Computed values

r2SCAN+U predicts that HgCoF5 [C2/c] has a largest atomic magnetic moment of 3.09 μB, a saturation magnetic polarisation Js of 0.00 T and an energy of the lowest non-ferromagnetic order relative to the ferromagnetic state of -60 meV per magnetic atom. r2SCAN+U+rVV10 gives Ca2CoO2Br2 [Cmce] a net magnetic moment μ of 0.00 μ_B/atom. r²SCAN gives LaCeIr4P4 [P4mm] a largest atomic magnetic moment of 0.66 μB, a saturation magnetic polarisation Js of 0.00 T, an absolute DOS spin polarization at EF of 0.0 % and an energy of the lowest non-ferromagnetic order relative to the ferromagnetic state of -17 meV per magnetic atom. r²SCAN predicts that Cu2MnTaO6 [C2/m] has a largest atomic magnetic moment of 2.82 μB, a saturation magnetic polarisation Js of 0.23 T, an absolute DOS spin polarization at EF of 100 % and an energy of the lowest non-ferromagnetic order relative to the ferromagnetic state of 768 meV per magnetic atom. r²SCAN gives Na4CoO4 [P212121] a largest atomic magnetic moment of 2.93 μB, a saturation magnetic polarisation Js of 0.00 T and an energy of the lowest non-ferromagnetic order relative to the ferromagnetic state of -4 meV per magnetic atom. r2SCAN+rVV10 predicts that TiHCl [R-3m] (remark: the magnetic order is undecided) has a net magnetic moment μ of 0.04 μ_B/atom. r²SCAN gives Li7Ca2CuN4 [Imm2] an E_form of -0.56 eV/atom. r²SCAN predicts that Ce3Si5 [P-62m] (remark: the magnetic order is undecided) has a largest atomic magnetic moment of 0.88 μB, a saturation magnetic polarisation Js of 0.20 T, an absolute DOS spin polarization at EF of 6 % and an energy of the lowest non-ferromagnetic order relative to the ferromagnetic state of 0.0 meV per magnetic atom. GGA-PBE gives V7Cr2B2C7 [Cmmm] a net magnetic moment μ of 0.00 μ_B/atom. HSE predicts that NaTaS2 [P-6m2] has a calculated minimum vertical gap between the valence and conduction bands of 1.95 eV. HSE gives KBiTe2 [R-3m] an E_form of -0.68 eV/atom. the Hubbard-I limit (on PBEsol, with multiplets scaled to measurement) gives SrSm3C [Pm-3m] an unoccupied 4f level position (EF = 0) of 0.88 eV and a lanthanide valence in the Hubbard-I approximation of 3.